DFT results

When AuIn [Pnma] is calculated with r2SCAN+SOC, the V/N is 21.1 Å^3/atom.
We ran PET-MAD-S 1.6 (machine-learned potential) on monoclinic Al2GaMg2 [P2/m] and found that its B_0 is 54 GPa.
When TaIr [Pmma] is calculated with DFT-HSE06, the V/N is 15.8 Å^3/atom. As measured, it has a volume of 15.47 Å³/atom (diffraction).
We ran DFT-HSE06 on Ba2SrCaS4 [P2/m] and found that its calculated band-gap energy is 3.14 eV.
We ran DFT-r2SCAN on monoclinic Ag3Au2Ni4 [C2/m] and found that its crystallographic density D_x is 12.29 g/cc, its mean nearest-neighbour (NN) spacing is 2.649 Å, its lattice constant a is 8.352 Å, its b-axis length is 3.940 Å, its c lattice constant is 8.092 Å and its interaxial angle β in the conventional cell is 104.9 deg.
We ran r2SCAN+D3(BJ) on cubic SnSiC4As8 [P-43m] and found that its average DOS within approximately ±0.4 eV of the Fermi level is 0.834 states/eV per atom.
We ran BEEF-vdW on monoclinic Bi3Sb2Te2 [C2/m] and found that its V/N is 37.3 Å^3/atom.
When triclinic Ag6Au2Mn [P-1] is calculated with DFT-r2SCAN, the magnetic moment is 0.50 μB per atom.
When monoclinic Fe7Si2O12 [C2/c] is calculated with HISS, the V/N is 10.2 Å^3/atom.
When NbPt3S4Se4 [P-6m2] is calculated with rev-vdW-DF2, the V/N is 19.9 Å^3/atom.
When orthorhombic IrMnLaP2 [F222] is calculated with DFT-r2SCAN, the average DOS within approximately ±0.4 eV of the Fermi level is 0.570 states/eV per atom.
When monoclinic GaAuAg2F6 [C2/m] is calculated with PET-MAD-S 1.6 (machine-learned potential), the ΔH_f is -1.81 eV atom⁻¹.
When InSb4Te7 [P-3m1] (-1.6% biaxial strain in the (0001) plane) is calculated with r2SCAN+D3(BJ), the strain perpendicular to the (0001) plane is 1.722 %.
When monoclinic Cu2Ni8Mn [C2/m] is calculated with PET-OMat-S (machine-learned potential) (remark: without LO-TO splitting), the maximum zone-center phonon frequency (no LO-TO splitting) is 269 cm⁻¹.
We ran DFT-HSE06 on tetragonal MnBiCu2Se4 [I-42m] and found that its calculated band-gap energy is 0.00 eV.
When orthorhombic SnMgO2 [Imma] is calculated with r2SCAN+D3(BJ), the crystallographic density D_x is 4.463 g/cc, the mean nearest-neighbour (NN) spacing is 2.040 Å, the lattice constant a is 5.461 Å, the b-axis length is 5.524 Å, the c lattice constant is 8.634 Å and the mean Mg-site bond distance (CN = 4) is 1.989 Å.